optPBE-vdW gives Cu substituting for Ga in La2InGa (space group P4/mmm) (1 in 8) an electronic density of states near the Fermi level (within about 0.4 eV) of 0.808 states/eV per atom.
r2SCAN predicts that rhombohedral Sr2IrRh3 (space group No. 166) has an electronic density of states near the Fermi level (within about 0.4 eV) of 1.027 states/eV per atom.
r2SCAN predicts that trigonal Co4Ag5Cu3 (space group No. 156) has an electronic density of states near the Fermi level (within about 0.4 eV) of 0.555 states/eV per atom, a spin polarization near the Fermi level of -52.30 % and a maximum spin magnetic moment on a single atom of 2.010 Bohr magnetons.
PBEsol gives an arsenic dopant on an aluminum site in γ-titanium monoaluminide (site fraction 1/16) an electronic density of states near the Fermi level (within about 0.4 eV) of 0.839 states/eV per atom.
HSE12 predicts that a copper dopant on a tantalum site in L12 TaRh3 (site fraction 1/8) has an electronic density of states near the Fermi level (within about 0.4 eV) of 0.360 states/eV per atom.
r2SCAN+rVV10 gives trigonal Ti2SiMoC4 (space group No. 156) an electronic density of states near the Fermi level (within about 0.4 eV) of 0.372 states/eV per atom.
HISS predicts that hexagonal MgYIn (space group No. 189) has an electronic density of states near the Fermi level (within about 0.4 eV) of 0.183 states/eV per atom.
r2SCAN predicts that a neutral aluminum vacancy defect (site 4 of 5) in tetragonal Ca2AgAl7 (space group No. 99) (40-atom supercell) has an electronic density of states near the Fermi level (within about 0.4 eV) of 0.277 states/eV per atom.
HSEsol+SOC gives a neutral aluminum vacancy defect (site 7 of 8) in orthorhombic TiW2MoAl12 (space group No. 25) (32-atom supercell) an electronic density of states near the Fermi level (within about 0.4 eV) of 0.173 states/eV per atom.
HSE06 gives trigonal Ag8CuIn5 (space group No. 156) an electronic density of states near the Fermi level (within about 0.4 eV) of 0.252 states/eV per atom.
r2SCAN predicts that a calcium dopant on a strontium site in tetragonal Sr2CoMoO6 (site fraction 1/6) (remark: not the ground state; doubtful: the run may have ended in a false, metastable or unconverged electronic or spin state) has an electronic density of states near the Fermi level (within about 0.4 eV) of 0.182 states/eV per atom and a spin polarization near the Fermi level of -96.89 %.
PBEsol predicts that a neutral antimony vacancy defect (4-fold site) in tetragonal CaNiSb2 (space group No. 129) (32-atom supercell) has an electronic density of states near the Fermi level (within about 0.4 eV) of 0.616 states/eV per atom.
r2SCAN+D3(BJ) predicts that tetragonal Mg6RhAg (space group No. 139) has an electronic density of states near the Fermi level (within about 0.4 eV) of 0.328 states/eV per atom.
HSE06 predicts that a neutral indium antisite on the yttrium site (site 2 of 2) in monoclinic YIn3 (space group No. 12) (36-atom supercell) has an electronic density of states near the Fermi level (within about 0.4 eV) of 0.367 states/eV per atom.
r2SCAN predicts that monoclinic RuAgO4 (space group No. 15) has an electronic density of states near the Fermi level (within about 0.4 eV) of 0.508 states/eV per atom.
LDA predicts that cubic yttrium ruthenate (space group No. 227) has an electronic density of states near the Fermi level (within about 0.4 eV) of 0.709 states/eV per atom, a spin polarization near the Fermi level of -5.34 % and a maximum spin magnetic moment on a single atom of 0.108 Bohr magnetons. In experiments on Y2Ru2O7 (Fd-3m), the ordered moment is 1.36 μB (cubic pyrochlore, for Ru, neutron powder diffraction).
HSE06 predicts that an antimony dopant on a selenium site (next to 1 Ta and 2 W) in a sheet of TaWS2Se2 (site fraction 1/12) has an electronic density of states near the Fermi level (within about 0.4 eV) of 0.278 states/eV per atom.
r2SCAN predicts that a zinc dopant on a nickel site in tetragonal Zr4NiGa (space group No. 97) (site fraction 1/4) has an electronic density of states near the Fermi level (within about 0.4 eV) of 1.082 states/eV per atom.
r2SCAN predicts that a titanium dopant on a tin site in A15 V3Sn (with 12.5% titanium) has an electronic density of states near the Fermi level (within about 0.4 eV) of 1.197 states/eV per atom.
r2SCAN+D3(BJ) gives rhombohedral Ti8CN4 (space group No. 166) an electronic density of states near the Fermi level (within about 0.4 eV) of 0.514 states/eV per atom.
r2SCAN gives monoclinic CaPt3P (space group No. 12) an electronic density of states near the Fermi level (within about 0.4 eV) of 0.385 states/eV per atom.
vdW-DF3-opt1 gives Sr2Rh5Ge4 (space group Fmmm) an electronic density of states near the Fermi level (within about 0.4 eV) of 0.400 states/eV per atom.
r2SCAN+SOC predicts that a neutral H interstitial in RhPd8 (space group I4/mmm) (27-atom cell) has an electronic density of states near the Fermi level (within about 0.4 eV) of 1.631 states/eV per atom.
MS1 predicts that a sulfur dopant on an oxygen site (4-fold site) in trigonal NaBa2Ta3O9 (space group No. 164) (site fraction 1/18) has an electronic density of states near the Fermi level (within about 0.4 eV) of 0.208 states/eV per atom.
PBEsol predicts that Bi substituting for Pb (site 2 of 2) in Pb6Se5 (space group C2/m) (1 in 18) has an electronic density of states near the Fermi level (within about 0.4 eV) of 0.270 states/eV per atom.
OFR2 predicts that Rh2Pd13 (space group P-1) has an electronic density of states near the Fermi level (within about 0.4 eV) of 1.681 states/eV per atom.
r2SCAN+D3(BJ) predicts that a phosphorus dopant on an oxygen site (next to 4 Lu) in pyrochlore Lu2Ir2O7 (site fraction 1/28) has an electronic density of states near the Fermi level (within about 0.4 eV) of 0.411 states/eV per atom.
PBEsol predicts that Ta6Mo (space group I4/mmm) has an electronic density of states near the Fermi level (within about 0.4 eV) of 1.162 states/eV per atom.
r2SCAN+SOC gives rhombohedral Cr3GaN (space group No. 166) an electronic density of states near the Fermi level (within about 0.4 eV) of 0.909 states/eV per atom.
rev-vdW-DF2 predicts that a neutral antimony interstitial in trigonal Ba6RhSb2 (space group No. 157) (27-atom supercell) has an electronic density of states near the Fermi level (within about 0.4 eV) of 0.702 states/eV per atom.
r2SCAN+SOC predicts that monoclinic Hf2Ti6C5 (space group No. 8) has an electronic density of states near the Fermi level (within about 0.4 eV) of 0.459 states/eV per atom.
vdW-DF2 predicts that a molybdenum dopant on a tungsten site in rhombohedral Cr2Ti2WC5 (space group No. 166) (site fraction 1/4) has an electronic density of states near the Fermi level (within about 0.4 eV) of 0.541 states/eV per atom, a spin polarization near the Fermi level of 23.08 %, a net spin magnetization integrated over the cell of 9.927 Bohr magnetons and a maximum spin magnetic moment on a single atom of 1.365 Bohr magnetons.